Calculated properties

TASK run on monoclinic Al4GeO8 (No. 12), -2% uniaxial strain along [100] finished: theoretical energy band gap = 6.1 eV
GGA-PBEsol run on tetragonal Sc3Ru2Ni (No. 123) finished: theoretical energy band gap = 0.0 eV
AM05 run on monoclinic SrGeN2O8 (No. 12) finished: theoretical energy band gap = 2.9 eV
HSE12+SOC run on Bi2OS2 (P4/nmm) finished: theoretical energy band gap = 0.7 eV [experimental value: optical gap 0.99 eV (from a Tauc plot that assumes a direct transition, at an unstated temperature, by diffuse reflectance, on a powder)]
rev-vdW-DF2 run on trigonal Se, -1% biaxial strain in the (0001) plane (remark: doubtful: two programs disagree under rev-vdW-DF2) finished: theoretical energy band gap = 0.5 eV [experimental value: unstrained Se (grey (trigonal), P3121): band gap 1.8 eV]
HISS run on hexagonal MgCdSSe (No. 186) finished: theoretical energy band gap = 2.8 eV
r²SCAN run on VZr2CN2 (Imm2) finished: theoretical energy band gap = 0.0 eV
GGA-PBEsol run on orthorhombic Ge3TiO8 (No. 47), on the lattice of Ge3SiO8 (remark: doubtful: two programs disagree under PBEsol) finished: theoretical energy band gap = 1.5 eV
r²SCAN run on tetragonal Ba3CaSe4 (No. 123), -4.5% uniaxial strain along [110] finished: theoretical energy band gap = 2.1 eV
DFT-LDA run on LiYSSe (R3m) finished: theoretical energy band gap = 1.5 eV
GW (G₀W₀@PBEsol) run on Ba2Nb2O7 (C2/m) finished: theoretical energy band gap = 5.7 eV
HISS run on orthorhombic Lu2Co2Al (No. 71) (remark: doubtful: it relaxed to a cell whose proportions differ from the given one's by over 8%) finished: theoretical energy band gap = 0.0 eV